DFT results

Calculations on calcium metaborate(I) with r2SCAN, Reuss's bound at 300 K yield a bulk modulus in the Reuss approximation at room temperature from the r2SCAN meta-GGA of 68.1 GPa. With r2SCAN, Reuss's bound at 300 K, we obtain for Mg2GeO4 in Fd-3m a bulk modulus in the Reuss approximation at room temperature from the r2SCAN meta-GGA of 169.7 GPa. When it is measured, the bulk modulus is 179 GPa (spinel, single crystal, 298 K, adiabatic). With r2SCAN, Reuss's bound at 300 K, we obtain for LiPN2 in I-42d a bulk modulus in the Reuss approximation at room temperature from the r2SCAN meta-GGA of 137.5 GPa. Calculations on Be6SiO8 in I-42m, #121 with r2SCAN, Reuss's bound at 300 K yield a bulk modulus in the Reuss approximation at room temperature from the r2SCAN meta-GGA of 185.4 GPa. Calculations on MgNiO2 in R-3m, #166 with r2SCAN, Reuss's bound at 300 K yield a bulk modulus in the Reuss approximation at room temperature from the r2SCAN meta-GGA of 181.0 GPa. With r2SCAN, Reuss's bound at 300 K, we obtain for ε-titanium monoxide a bulk modulus in the Reuss approximation at room temperature from the r2SCAN meta-GGA of 223.7 GPa. With r2SCAN, Reuss's bound at 300 K, we obtain for RuTe2 (ruthenium ditelluride) in Pa-3, #205 a bulk modulus in the Reuss approximation at room temperature from the r2SCAN meta-GGA of 115.8 GPa. With r2SCAN, Reuss's bound at 300 K, we obtain for CoZn3 in P63/mmc, #194 a bulk modulus in the Reuss approximation at room temperature from the r2SCAN meta-GGA of 108.1 GPa. Calculations on delta-Ni3Sb with r2SCAN, Reuss's bound at 300 K yield a bulk modulus in the Reuss approximation at room temperature from the r2SCAN meta-GGA of 174.7 GPa. Calculations on Al2Ta6O11 in P-3m1, #164 with r2SCAN, Reuss's bound at 300 K yield a bulk modulus in the Reuss approximation at room temperature from the r2SCAN meta-GGA of 215.8 GPa. Calculations on BaEuF4 in P21/m, #11 with r2SCAN, Reuss's bound at 300 K yield a bulk modulus in the Reuss approximation at room temperature from the r2SCAN meta-GGA of 55.6 GPa. Calculations on BeGaBO4 in R-3, #148 with r2SCAN, Reuss's bound at 300 K yield a bulk modulus in the Reuss approximation at room temperature from the r2SCAN meta-GGA of 184.7 GPa. With r2SCAN, Reuss's bound at 300 K, we obtain for GeSi2 in R-3m a bulk modulus in the Reuss approximation at room temperature from the r2SCAN meta-GGA of 86.6 GPa. With r2SCAN+rVV10, Reuss's bound at 300 K, we obtain for NaBiSe2 in Fd-3m, #227 a bulk modulus in the Reuss approximation at room temperature from the r2SCAN meta-GGA of 39.2 GPa. Calculations on La6Mg23Bi in Fm-3m with r2SCAN, Reuss's bound at 300 K yield a bulk modulus in the Reuss approximation at room temperature from the r2SCAN meta-GGA of 37.4 GPa. With r2SCAN, Reuss's bound at 300 K, we obtain for Y4Co3Ga16 in P4/mmm, #123 a bulk modulus in the Reuss approximation at room temperature from the r2SCAN meta-GGA of 91.0 GPa. With r2SCAN, Reuss's bound at 300 K, we obtain for scheelite-type zirconium germanate a bulk modulus in the Reuss approximation at room temperature from the r2SCAN meta-GGA of 216.7 GPa. When ZrGeO4 (I41/a) is measured, the bulk modulus is 238 GPa. Calculations on YMgO in Cmce, #64 with r2SCAN, Reuss's bound at 300 K yield a bulk modulus in the Reuss approximation at room temperature from the r2SCAN meta-GGA of 54.0 GPa. Calculations on Cu4AgSn in F-43m, #216 with r2SCAN, Reuss's bound at 300 K yield a bulk modulus in the Reuss approximation at room temperature from the r2SCAN meta-GGA of 113.0 GPa. With r2SCAN, Reuss's bound at 300 K, we obtain for YCoC2 in Amm2 a bulk modulus in the Reuss approximation at room temperature from the r2SCAN meta-GGA of 162.0 GPa. With r2SCAN+rVV10, Reuss's bound at 300 K, we obtain for stage-1 LiC6 a bulk modulus in the Reuss approximation at room temperature from the r2SCAN meta-GGA of 61.9 GPa. Calculations on BaB2C16 in Cmmm, #65 with r2SCAN, Reuss's bound at 300 K yield a bulk modulus in the Reuss approximation at room temperature from the r2SCAN meta-GGA of 48.3 GPa. Calculations on LaSiBO5 in P31 with r2SCAN, Reuss's bound at 300 K yield a bulk modulus in the Reuss approximation at room temperature from the r2SCAN meta-GGA of 145.4 GPa. Calculations on Li4ZnGa2 in R3m, #160 with r2SCAN, Reuss's bound at 300 K yield a bulk modulus in the Reuss approximation at room temperature from the r2SCAN meta-GGA of 38.4 GPa. Calculations on LiCa3Al6O12 in Cmm2 with r2SCAN, Reuss's bound at 300 K yield a bulk modulus in the Reuss approximation at room temperature from the r2SCAN meta-GGA of 44.1 GPa. With r2SCAN, Reuss's bound at 300 K, we obtain for zinc blende beryllia a bulk modulus in the Reuss approximation at room temperature from the r2SCAN meta-GGA of 214.8 GPa. Experiment gives BeO (P63mc) a bulk modulus of 220.1 GPa (adiabatic). Calculations on KLiTlFeF6 in F-43m, #216 with r2SCAN, Reuss's bound at 300 K yield a bulk modulus in the Reuss approximation at room temperature from the r2SCAN meta-GGA of 44.2 GPa. With r2SCAN, Reuss's bound at 300 K, we obtain for LaNbO4 in P2/c a bulk modulus in the Reuss approximation at room temperature from the r2SCAN meta-GGA of 133.6 GPa. Experiment gives LaNbO4 (C2/c) a bulk modulus of 111 GPa (high-pressure study to 3.3 GPa). With r2SCAN, Reuss's bound at 300 K, we obtain for zircon-type YAsO4 in I41/amd a bulk modulus in the Reuss approximation at room temperature from the r2SCAN meta-GGA of 131.5 GPa. In experiments on YAsO4 (I41/amd), the bulk modulus is 142 GPa (zircon, powder, 300 K, high-pressure XRD). Calculations on Co4Zn9 in I-43m, #217 with r2SCAN, Reuss's bound at 300 K yield a bulk modulus in the Reuss approximation at room temperature from the r2SCAN meta-GGA of 109.1 GPa. With r2SCAN, Reuss's bound at 300 K, we obtain for Mg7Be5Si6O24 in P1, #1 a bulk modulus in the Reuss approximation at room temperature from the r2SCAN meta-GGA of 135.3 GPa. Calculations on Li2Ni5TiO8 in Immm, #71 with r2SCAN, Reuss's bound at 300 K yield a bulk modulus in the Reuss approximation at room temperature from the r2SCAN meta-GGA of 163.7 GPa.